DFT-HSE06 gives Ir$_5$Rh$_4$ (100) in I4/mmm (12.1 Å thick) a D(E) averaged from about 0.2 eV below to about 0.2 eV above E$_F$ of 0.792 states/eV per atom.
HISS gives a (110) film of WIr3Co2 (about 8 Å thick (on the ordered crystal's own axes), with Cu for the outermost Co) (remark: doubtful: the run may have ended in a false, metastable or unconverged electronic or spin state) a D(E) averaged from about 0.2 eV below to about 0.2 eV above E$_F$ of 0.354 states/eV per atom, a spin polarisation in the vicinity of the Fermi level of 6.50 % and a largest atomic spin magnetic moment of 2.320 μ_B.
r2SCAN+rVV10 gives ε-FeSi-type nickel monosilicide (001) (11.2 Å thick) a D(E) averaged from about 0.2 eV below to about 0.2 eV above E$_F$ of 0.317 states/eV per atom.
TASK gives BaLa$_2$Co (11$\bar{2}$0) in P$\bar{3}$m1 (10.1 Å thick) a D(E) averaged from about 0.2 eV below to about 0.2 eV above E$_F$ of 1.075 states/eV per atom.
DFT-HSE06 predicts that Ir$_8$Rh$_2$Co (100) in C2/m (13.2 Å thick) has a D(E) averaged from about 0.2 eV below to about 0.2 eV above E$_F$ of 0.734 states/eV per atom, a spin polarisation in the vicinity of the Fermi level of -17.90 % and a largest atomic spin magnetic moment of 2.345 μ_B.
r2SCAN+rVV10 gives the (001) surface of NiAl12 in Im-3 (11.2 Å film) (remark: doubtful) a D(E) averaged from about 0.2 eV below to about 0.2 eV above E$_F$ of 0.374 states/eV per atom.
DFT-PBEsol gives TaCo$_2$Al (110) in Fm$\bar{3}$m (4.2 Å thick) a D(E) averaged from about 0.2 eV below to about 0.2 eV above E$_F$ of 1.105 states/eV per atom and a largest atomic spin magnetic moment of 0.000 μ_B.
WC gives B2 iron monosilicide a D(E) averaged from about 0.2 eV below to about 0.2 eV above E$_F$ of 0.341 states/eV per atom and an average Fermi velocity of 1.783 10⁵ m/s.
DFT-PBEsol gives SrGa2Si2 in P-3m1 a D(E) averaged from about 0.2 eV below to about 0.2 eV above E$_F$ of 0.196 states/eV per atom.
r2SCAN+rVV10 predicts that CoNiSi$_2$ in Pmc2$_1$ has a D(E) averaged from about 0.2 eV below to about 0.2 eV above E$_F$ of 0.312 states/eV per atom.
DFT-HSE06 gives La$_3$Si$_2$C$_2$ (100) in I4/mmm (9.5 Å thick) a D(E) averaged from about 0.2 eV below to about 0.2 eV above E$_F$ of 0.591 states/eV per atom.
BEEF-vdW predicts that RuZn$_2$Si (10$\bar{1}$0) in P6$_3$/mmc (10.3 Å thick) (remark: doubtful) has a D(E) averaged from about 0.2 eV below to about 0.2 eV above E$_F$ of 0.435 states/eV per atom.
DFT-HSE06 gives V$_2$MoCr (110) in P4/mmm (8.4 Å thick) a D(E) averaged from about 0.2 eV below to about 0.2 eV above E$_F$ of 0.721 states/eV per atom.
DFT-HSE06 gives BaPt$_2$Zn$_2$ (100) in I4/mmm (8.6 Å thick) a D(E) averaged from about 0.2 eV below to about 0.2 eV above E$_F$ of 0.349 states/eV per atom.
DFT-PBEsol gives Pd$_8$Zn$_2$As (001) in Immm (6.6 Å thick) a D(E) averaged from about 0.2 eV below to about 0.2 eV above E$_F$ of 0.667 states/eV per atom.
DFT-HSE06 gives the (110) surface of SrLa4Ag5 in P4/mmm (10.7 Å film) a D(E) averaged from about 0.2 eV below to about 0.2 eV above E$_F$ of 0.784 states/eV per atom.
DFT-PBEsol gives Cu2Sb-type manganese aluminum germanide a D(E) averaged from about 0.2 eV below to about 0.2 eV above E$_F$ of 0.607 states/eV per atom, a spin polarisation in the vicinity of the Fermi level of -38.16 % and a largest atomic spin magnetic moment of 1.808 μ_B. When MnAlGe (P4/nmm) is measured, the ordered moment is 1.4 μB (powder, for Mn, neutron diffraction).
HISS predicts that HfPtGe in P-62m has a D(E) averaged from about 0.2 eV below to about 0.2 eV above E$_F$ of 0.241 states/eV per atom.
DFT-PBEsol gives SrTiSb$_2$ (11$\bar{2}$0) in R$\bar{3}$m (8.2 Å thick) a D(E) averaged from about 0.2 eV below to about 0.2 eV above E$_F$ of 0.489 states/eV per atom.
DFT-r2SCAN predicts that Ti$_3$RhZn$_2$ (110) in P4mm (4.4 Å thick) has a D(E) averaged from about 0.2 eV below to about 0.2 eV above E$_F$ of 1.113 states/eV per atom.
WC predicts that Sc2IrPt in P4/mmm (remark: doubtful) has a D(E) averaged from about 0.2 eV below to about 0.2 eV above E$_F$ of 0.456 states/eV per atom.
DFT-r2SCAN predicts that TaVB$_4$ (11$\bar{2}$0) in P6/mmm (4.6 Å thick) has a D(E) averaged from about 0.2 eV below to about 0.2 eV above E$_F$ of 0.406 states/eV per atom.
DFT-HSE06 gives lithium ozonide (100) in Imm2 (4.1 Å thick) a D(E) averaged from about 0.2 eV below to about 0.2 eV above E$_F$ of 0.537 states/eV per atom.
BEEF-vdW predicts that ordered Hf$_{1.5}$Zr$_{0.5}$Rh (110) in P4/mmm (4.6 Å thick) has a D(E) averaged from about 0.2 eV below to about 0.2 eV above E$_F$ of 0.915 states/eV per atom.